Calculated properties

r²SCAN gives ordered W0.5Mo0.5C (Pmm2, No. 25) a B_0 of 383 GPa. In the lab, W0.5Mo0.5C (alloy, P-6m2) shows a bulk modulus of 399.9 GPa (in situ high-pressure XRD).
r²SCAN predicts that 2H-WS2 (P6_3/mmc, No. 194) (no spin) has a heat of formation of -0.91 eV per atom. Experiment gives WS2 (C7, P63/mmc) a formation enthalpy of -259.4 kJ/mol (298.15 K).
r²SCAN predicts that the (0 1 3) facet of NbRhP (Pnma, No. 62) has a work function φ of 4.23 eV.
r2SCAN+rVV10 gives InZr2Te4 (P-3m1, No. 164) a volume per atom of 30.2 Å³ per atom.